Calculated properties

orthorhombic Ca3AsN was studied in self-consistent phonons (a learned potential corrected by r2SCAN, on DFT's structure as the potential relaxed it when warm), where its volume at 300 K from SCPH with an r2SCAN-corrected machine-learned potential equals 21.59 Å3/atom and its anharmonicity measure σ at 300 K from SCPH with an r2SCAN-corrected potential equals 0.23. As measured, Ca3AsN (Pnma) has a volume of 21.59 Å³/atom (diffraction).
Cu3ScSe3 in R-3 was studied in self-consistent phonons (a learned potential corrected by r2SCAN, on DFT's structure as the potential relaxed it when warm), where its volume at 300 K from SCPH with an r2SCAN-corrected machine-learned potential equals 18.80 Å3/atom, its anharmonicity measure σ at 300 K from SCPH with an r2SCAN-corrected potential equals 0.37 and its anharmonicity measure σ^A at 300 K without zero-point motion (SCPH, r2SCAN-corrected potential) equals 0.37.